DFT results

Compound; Space group; System; Functional; Result; observed
Al5InAs6; No. 156; -; PET-OMAD-S+D3(BJ) (machine-learned potential); ΔHf -0.31 eV per atom; -
Cr3Se4; -; sheet, +2% uniaxial strain along a shortest lattice vector; LDA; magnetic moment 1.43 Bohr magnetons per atom; -
Cu3CdO4; No. 156; -; PET-OMat-S (machine-learned potential); atomic volume 12.8 A^3/atom; -
AlN (aluminum nitride); No. 225; +2% biaxial strain in the (111) plane; GW (G0W0 from PBE); calculated electronic band gap 5.40 eV; unstrained AlN (wurtzite, P63mc): band gap 6.28 eV (300 K)
MnCoB2P2; Pm; -; PBEsol; magnetic moment 0.12 Bohr magnetons per atom; -
CuLiB2Si2; No. 164; -; PET-OMat-S (machine-learned potential); ΔHf 0.15 eV per atom; -
AgAsSe2; No. 166; -; r2SCAN; atomic volume 21.4 A^3/atom; volume 22.54 Å³/atom (diffraction)
InAuS2; No. 156; -; LDA; "average DOS within approximately ±0.2 eV of the Fermi level 0.175 states/eV per atom; average electron speed at the Fermi level 3.681 10⁵ m/s"; -
Al2PAs; No. 160; -0.5% biaxial strain in the (0001) plane; r2SCAN+D3(BJ); atomic volume 21.3 A^3/atom; -
ZnCrSe2; No. 156; -; PET-OMat-S (machine-learned potential); "single-crystal elastic constant C44 7.33 GPa; VRH Poisson's ratio 0.404; polycrystalline longitudinal sound velocity 3.820 km/s; aggregate shear-wave velocity VS 1.532 km/s; Debye temperature derived from elastic moduli 178.9 K"; -
YGa2; P6/mmm; -1.5% uniaxial strain along [0001]; LDA; calculated electronic band gap 0.00 eV; unstrained YGa2 (C32, P6/mmm): band gap 0 eV (a metal, no gap)
Ti4Si3Ge; No. 10; -1.6% uniaxial strain along [001]; PBE; average DOS within approximately ±0.2 eV of the Fermi level 0.506 states/eV per atom; -
CoRh; No. 166; +1.5% biaxial strain in the (0001) plane; PBE; "lattice constant a 2.680 Å; length of lattice vector c 12.61 Å; theoretical density 10.27 g/cm^3; mean distance to the closest neighbouring atom 2.611 Å; shortest Rh nearest-neighbour distance 2.611 Å; longest Rh–X distance (X = first-shell neighbor) 2.680 Å"; -
wurtzite copper hydride; -; -; PBE+D3(BJ); "single-crystal elastic constant C33 174.8 GPa; single-crystal elastic constant C44 36.19 GPa; VRH Poisson's ratio 0.373; polycrystalline longitudinal sound velocity 5.011 km/s; aggregate shear-wave velocity VS 2.255 km/s; Debye temperature derived from elastic moduli 382.8 K"; -
Sn2GeSiO8; No. 10; +4.5% biaxial strain in the (001) plane; HSE06@PBE; calculated Eg (direct) 2.683 eV; -
Nd2CuO4 (neodymium cuprate); No. 139; +1.5% biaxial strain in the (001) plane; PBEsol; "lattice constant a 3.950 Å; length of lattice vector c 11.64 Å; theoretical density 7.603 g/cm^3; mean distance to the closest neighbouring atom 2.168 Å; shortest Nd nearest-neighbour distance 2.312 Å; longest Nd–X distance (X = first-shell neighbor) 2.612 Å"; "unstrained Nd2CuO4 (T' (Nd2CuO4 type), I4/mmm): a = 3.945, c = 12.174 Å (polycrystal, oxygen content 3.95 by TGA, powder XRD); unstrained Nd2CuO4 (tetragonal, I4/mmm): density 7.3 g/cm³"
low quartz (silica); -; -; non-SCC DFTB (tight binding); atomic volume 12.3 A^3/atom; volume 12.58 Å³/atom (diffraction)
In5Sb4As; No. 160; -1.5% uniaxial strain along [0001]; LDA; average DOS within approximately ±0.2 eV of the Fermi level 0.039 states/eV per atom; -
NbInS4; No. 65; at 8 GPa; PBE; atomic volume 20.8 A^3/atom; -
HgTe; P3221; -; LDA; bulk elastic modulus 36 GPa; HgTe (cubic ZnS type, F-43m): bulk modulus 44 GPa (mean cation polyhedral modulus, equals crystal's by symmetry)
ScGe2SbSe5; No. 156; -; GW (G0W0 from PBE); calculated electronic band gap 0.89 eV; -
SrNa2GeS4; No. 121; +3% uniaxial strain along [001], other dimensions held; MACE-MPA-0 (machine-learned potential); "E(ε) − E(0) 3.727 meV atom⁻¹; uniaxial stress (+ tensile, − compressive) 1.578 GPa"; -
Ni3MgO4; No. 166; -1.2% biaxial strain in the (11-20) plane; rigid-ion Morse (force field); atomic volume 9.1 A^3/atom; -
Zn2GeSiN4; Pc; +3% biaxial strain in the (010) plane; PBEsol; average electron effective mass 0.23 m0; -
PbZrBa2O6; No. 225; -; optB88-vdW; calculated electronic band gap 2.23 eV; -
HgZn4Se4Te; Imm2; +2.4% biaxial strain in the (001) plane; PET-OMAD-S (machine-learned potential); "E(ε) − E(0) 5.379 meV atom⁻¹; average in-plane stress (σxx + σyy)/2 (tensile > 0) 1.432 GPa"; -
Co9SrGe4; No. 140; -; PBE; ΔHf -0.19 eV per atom; -
ScB2As3; No. 36; at 16 GPa; LAK; average DOS within approximately ±0.4 eV of the Fermi level 0.215 states/eV per atom; -
InB2N2P; P3m1; -; r2SCAN; "theoretical density 4.864 g/cm^3; mean distance to the closest neighbouring atom 1.802 Å; lattice constant a 3.137 Å; length of lattice vector c 7.830 Å; average nearest-neighbor distance at the 4-coordinate In site 2.092 Å"; -
GaInPAs; No. 156; +2.4% biaxial strain in the (0001) plane, other dimensions held; HSE06; calculated electronic band gap 0.47 eV; -
RuHfN2; No. 156; -; LDA; average electron speed at the Fermi level 2.685 10⁵ m/s; -
MnB2 (manganese diboride); No. 191; +1.6% biaxial strain in the (0001) plane; PET-OMat-S (machine-learned potential); "E(ε) − E(0) 8.835 meV atom⁻¹; average in-plane stress (σxx + σyy)/2 (tensile > 0) 11.46 GPa"; -